PET-OMAD-S (machine-learned potential) gives WP (space group I41md) (remark: doubtful: differences from other cells or methods may come from unequal k-meshes, smearings or other settings) an elastic constant C44 of 93.38 GPa, a Poisson's ratio (Hill average) of 0.325, a longitudinal speed of sound in a polycrystal of 5.498 km/s, a transverse speed of sound in a polycrystal of 2.799 km/s and an elastic Debye temperature of 384.8 K. When WP (Pnma) is measured, the Debye temperature is 472 K (single crystal, calorimetric, low-temperature specific heat).
DFT-PBE gives Rh (space group Fm-3m) an elastic constant C44 of 187.3 GPa, a Poisson's ratio (Hill average) of 0.250, a longitudinal speed of sound in a polycrystal of 6.185 km/s, a transverse speed of sound in a polycrystal of 3.573 km/s and an elastic Debye temperature of 489.6 K. Experimentally, it has a C44 of 184 GPa (single crystal), a Poisson's ratio of 0.26 (fcc, 298 K, annealed), a longitudinal speed of sound of 6 km/s (polycrystal), a transverse speed of sound of 3.64 km/s (polycrystal) and a Debye temperature of 512 K (compiled low-temperature limit).
MACE-MPA-0 (machine-learned potential) gives W3Co3Ge2Si (space group P-6) an elastic constant C44 of 127.4 GPa.
CHGNet 0.3.0 (machine-learned potential) gives NbP (space group I4_1md) an elastic constant C44 of 39.21 GPa, a Poisson's ratio (Hill average) of 0.393, a longitudinal speed of sound in a polycrystal of 5.723 km/s, a transverse speed of sound in a polycrystal of 2.402 km/s and an elastic Debye temperature of 319.9 K. Measurements on NbP (I41md) find a C44 of 109 GPa (tetragonal non-centrosymmetric, single crystal, 77 K, ultrasound pulse-echo).
SevenNet-0 (machine-learned potential) gives Zr2HfS6 (space group P-3m1) (remark: doubtful: the cell is unstable against strain in DFT) an elastic constant C44 of 44.19 GPa, a Poisson's ratio (Hill average) of 0.398, a longitudinal speed of sound in a polycrystal of 5.734 km/s, a transverse speed of sound in a polycrystal of 2.360 km/s and an elastic Debye temperature of 291.1 K.
PET-OMat-S (machine-learned potential) gives ScGa3C3 (space group P63/mmc) an elastic constant C44 of 98.21 GPa.
PET-OMat-S (machine-learned potential) gives Zn8S4Te3Se (space group P3m1) an elastic constant C44 of 20.42 GPa.
DFT (LDA) gives cubic NbC an elastic constant C44 of 183.5 GPa, a Poisson's ratio (Hill average) of 0.224, a longitudinal speed of sound in a polycrystal of 8.971 km/s, a transverse speed of sound in a polycrystal of 5.354 km/s and an elastic Debye temperature of 795.4 K. In experiments on it, the C44 is 150 GPa (rock salt, single crystal), the Poisson's ratio is 0.21 (fcc) and the Debye temperature is 761 K (NaCl type, calorimetric).
DFT-PBEsol predicts that MgNi2Ga (space group Fm-3m) has an elastic constant C44 of 93.95 GPa and a Poisson's ratio (Hill average) of 0.354.
PET-OMat-S (machine-learned potential) gives CrNiP2 (space group P-3m1) an elastic constant C44 of 145.6 GPa, a Poisson's ratio (Hill average) of 0.306, a longitudinal speed of sound in a polycrystal of 6.672 km/s, a transverse speed of sound in a polycrystal of 3.526 km/s and an elastic Debye temperature of 504.9 K.
PET-MAD-S 1.6 (machine-learned potential) predicts that Ga2AlNAs2 (space group P3m1) has an elastic constant C44 of 42.93 GPa, a Poisson's ratio (Hill average) of 0.295, a Vickers hardness (empirical estimate) of 6.484 GPa, a longitudinal speed of sound in a polycrystal of 5.450 km/s, a transverse speed of sound in a polycrystal of 2.941 km/s and an elastic Debye temperature of 370.1 K.
PET-OMat-S (machine-learned potential) gives TiCoNiSi6 (space group P3m1) an elastic constant C44 of 87.06 GPa.
Stillinger-Weber (force field) gives Cd2HgZnTe4 (space group P3m1) (P3m1 order with 30% unlike pairs) an elastic constant C44 of 15.72 GPa, a highest zone-centre vibration of the computed cell of 261.9 cm⁻¹, an energy relative to the P3m1 order with 20% unlike pairs of -0.080 meV/atom, a Poisson's ratio (Hill average) of 0.321, a longitudinal speed of sound in a polycrystal of 3.312 km/s and a transverse speed of sound in a polycrystal of 1.701 km/s.
GFN1-xTB (tight binding) predicts that Sn2GeSi (space group P3m1) has an elastic constant C44 of 17.82 GPa, a Poisson's ratio (Hill average) of 0.349, a Vickers hardness (empirical estimate) of 3.293 GPa, a longitudinal speed of sound in a polycrystal of 4.332 km/s, a transverse speed of sound in a polycrystal of 2.084 km/s and an elastic Debye temperature of 229.8 K.
PET-OMAD-S (machine-learned potential) gives Nb3CN (space group R3m) an elastic constant C44 of 56.50 GPa, a Poisson's ratio (Hill average) of 0.352, a longitudinal speed of sound in a polycrystal of 6.389 km/s, a transverse speed of sound in a polycrystal of 3.056 km/s and an elastic Debye temperature of 441.3 K.
SevenNet-0 (machine-learned potential) gives Fe2IrNi5 (space group I4/mmm) an elastic constant C44 of 73.01 GPa.
CHGNet 0.3.0 (machine-learned potential) gives ordered ZnS0.5Se0.5 (space group P-4m2) an elastic constant C44 of 26.38 GPa, a Poisson's ratio (Hill average) of 0.282, a longitudinal speed of sound in a polycrystal of 3.742 km/s, a transverse speed of sound in a polycrystal of 2.062 km/s and an elastic Debye temperature of 245.0 K.
PET-OMat-S+D3(BJ) (machine-learned potential) gives In2SeS (space group P-6m2) an elastic constant C44 of 10.47 GPa and a Poisson's ratio (Hill average) of 0.279.
MACE-MPA-0 (machine-learned potential) predicts that CdHgCa2S4 (space group P3m1) has an elastic constant C44 of 3.81 GPa, a Poisson's ratio (Hill average) of 0.414, a longitudinal speed of sound in a polycrystal of 3.673 km/s, a transverse speed of sound in a polycrystal of 1.406 km/s and an elastic Debye temperature of 154.1 K.
PET-OMAD-S (machine-learned potential) predicts that GaNbC2 (space group P3m1) has an elastic constant C44 of 35.42 GPa, a Poisson's ratio (Hill average) of 0.363, a longitudinal speed of sound in a polycrystal of 6.121 km/s, a transverse speed of sound in a polycrystal of 2.838 km/s and an elastic Debye temperature of 401.1 K.
PET-OMAD-S (machine-learned potential) predicts that Ge4PbC3 (space group P3m1) has an elastic constant C44 of 50.01 GPa.
DFT-PBEsol predicts that rock-salt TiN (space group Fm-3m) has an elastic constant C44 of 173.3 GPa, a Poisson's ratio (Hill average) of 0.223, a longitudinal speed of sound in a polycrystal of 10.19 km/s, a transverse speed of sound in a polycrystal of 6.083 km/s and an elastic Debye temperature of 953.0 K. Experiment gives it a C44 of 163 GPa (cubic), a Poisson's ratio of 0.25, a longitudinal speed of sound of 9.4 km/s (Brillouin scattering), a transverse speed of sound of 5.72 km/s (Brillouin scattering) and a Debye temperature of 636 K (rock-salt (B1)).
PET-OMat-S (machine-learned potential) predicts that CaFe2PbO6 (space group P4/mmm) has an elastic constant C44 of 81.00 GPa, a Poisson's ratio (Hill average) of 0.259, a longitudinal speed of sound in a polycrystal of 6.018 km/s, a transverse speed of sound in a polycrystal of 3.434 km/s and an elastic Debye temperature of 500.6 K.
SevenNet-0 (machine-learned potential) predicts that Sc2AlBiO6 (space group R3) has an elastic constant C44 of 61.90 GPa, a Poisson's ratio (Hill average) of 0.324, a longitudinal speed of sound in a polycrystal of 6.362 km/s, a transverse speed of sound in a polycrystal of 3.249 km/s and an elastic Debye temperature of 471.5 K.